{"formula": "HfSi3O8", "sg": "#12", "case": "on the lattice of GeSi3O8", "xc": "PBEsol", "remark": "doubtful", "computed bandgap energy [eV]": 3.51}
{"formula": "3R-WS2", "sg": "#160", "xc": "GFN1-xTB (tight binding)", "Hill-averaged shear modulus G_H [GPa]": 38.60, "Hill Young's modulus E_H [GPa]": 95.93, "elastic stiffness constant C11 [GPa]": 207.2, "elastic stiffness constant C12 [GPa]": 39.99, "elastic stiffness constant C13 [GPa]": 15.34, "observed": "WS2 (P63/mmc): Young's modulus = 302.4 GPa (monolayer)"}
{"formula": "WSiC2", "sg": "#156", "case": "P3m1 order with 38% unlike pairs", "xc": "PBEsol", "average volume per atom [A^3/atom]": 11.5}
{"formula": "MgSrH4", "sg": "#36", "case": "at 6 GPa", "xc": "PBE", "remark": "without LO-TO splitting", "highest Γ-point phonon frequency [cm⁻¹]": 1550}
{"formula": "Mg2SiO4", "sg": "Fd-3m", "case": "+1.8% shear strain between [001] and [110]", "xc": "MACE-MPA-0 (machine-learned potential)", "remark": "without LO-TO splitting", "highest Γ-point phonon frequency [cm⁻¹]": 772, "observed": "unstrained Mg2SiO4 (Fd-3m): highest zone-centre phonon = 834 cm⁻¹ (Raman)"}
{"formula": "Rb4GeS4", "sg": "#215", "xc": "HSE06@PBE", "computed bandgap energy [eV]": 3.36}
{"formula": "Ni5AuZn6", "sg": "Pmmm", "case": "+0.5% uniaxial strain along [100]", "xc": "PBEsol", "lattice parameter a [angstrom]": 3.400, "cell length b [angstrom]": 5.341, "lattice parameter c [angstrom]": 8.016, "crystallographic density D_x [g cm⁻³]": 10.07, "mean NN distance [angstrom]": 2.512, "minimum first-shell coordination distance d_min of Zn [angstrom]": 2.482}
{"formula": "TiAl2SrO6", "sg": "#155", "xc": "r2SCAN", "computed lowest direct bandgap [eV]": 2.182}
{"formula": "ScKBr4", "sg": "#65", "case": "+4.5% shear strain between [001] and [100]", "xc": "PBE", "mean NN distance [angstrom]": 2.734, "minimum first-shell coordination distance d_min of Br [angstrom]": 2.592, "distance from bromine to the furthest atom in its first coordination sphere [angstrom]": 2.745}
{"formula": "Sr2CaF6", "sg": "Immm", "case": "at 15 GPa", "xc": "r2SCAN", "remark": "doubtful", "hole eff. mass (directional harmonic avg.) [m0]": 2.427}
{"formula": "Co6Ir", "sg": "#63", "xc": "PBEsol", "crystallographic density D_x [g cm⁻³]": 11.04, "mean NN distance [angstrom]": 2.328, "lattice parameter a [angstrom]": 7.142, "cell length b [angstrom]": 5.746, "lattice parameter c [angstrom]": 8.004, "average Ir-site bond length (10 nearest neighbors) [angstrom]": 2.442}
{"formula": "CoTi", "sg": "#129", "xc": "vdW-DF2", "N(E_F) [states/eV per atom]": 1.061, "mean Fermi velocity ⟨v_F⟩ [10⁵ m/s]": 2.131, "spin polarisation of the electronic states near the Fermi level [%]": -18.71, "maximum spin magnetic moment on a single atom [μB]": 1.007}
{"formula": "NbTiGeSi3", "sg": "#21", "xc": "PBEsol", "D(E) averaged from about 0.4 eV below to about 0.4 eV above E_F [states/eV per atom]": 0.291}
{"formula": "SiVN2F2", "sg": "#6", "xc": "PET-OMat-S (machine-learned potential)", "lowest ω_opt(Γ) (< 0 if imaginary) [cm⁻¹]": 113.8}
{"formula": "Sn2TiS6", "sg": "#164", "xc": "PBE+D3(BJ)", "average volume per atom [A^3/atom]": 21.1}
{"formula": "Sn8CuAu", "sg": "#21", "case": "+1% uniaxial strain along [100]", "xc": "PBEsol", "remark": "doubtful", "D(E) averaged from about 0.2 eV below to about 0.2 eV above E_F [states/eV per atom]": 0.463}